{"formula": "TlTi8Nb8Sb7O48", "sg": "P1", "xc": "r²SCAN", "average volume per atom [Å³ per atom]": 12.3}
{"formula": "Th3P4-type Nd3Se4", "xc": "r2SCAN+rVV10", "average volume per atom [Å³ per atom]": 25.1}
{"formula": "PdHg", "sg": "P213", "xc": "r²SCAN", "average volume per atom [Å³ per atom]": 18.1, "measured": "PdHg (P4/mmm): volume = 16.91 Å³/atom (diffraction)"}
{"formula": "Bi7RhSb24S48", "sg": "Cm", "xc": "r2SCAN+rVV10", "average volume per atom [Å³ per atom]": 24.8}
{"formula": "Hf6CoAl2", "sg": "P-62m", "xc": "r²SCAN", "average volume per atom [Å³ per atom]": 19.4}
{"formula": "CuCdVO4", "sg": "Cmcm", "xc": "r2SCAN+rVV10", "average volume per atom [Å³ per atom]": 12.3, "measured": "volume = 12.72 Å³/atom (diffraction)"}
{"formula": "Ni5Ir3", "sg": "Cmmm", "xc": "r²SCAN", "average volume per atom [Å³ per atom]": 12.0}
{"formula": "Ca26CdO27", "sg": "Fm-3m", "xc": "r2SCAN0", "average volume per atom [Å³ per atom]": 13.6}
{"formula": "chalcopyrite BeSnP2", "xc": "r²SCAN", "average volume per atom [Å³ per atom]": 19.9}
{"formula": "Bi3InTa4O16", "sg": "P1", "xc": "r2SCAN+rVV10", "average volume per atom [Å³ per atom]": 13.0}
{"formula": "CaSc2Se4", "sg": "Fd-3m", "xc": "r2SCAN+rVV10", "average volume per atom [Å³ per atom]": 27.1}
{"formula": "CdInAlO4", "sg": "Imma", "xc": "r²SCAN", "average volume per atom [Å³ per atom]": 12.1}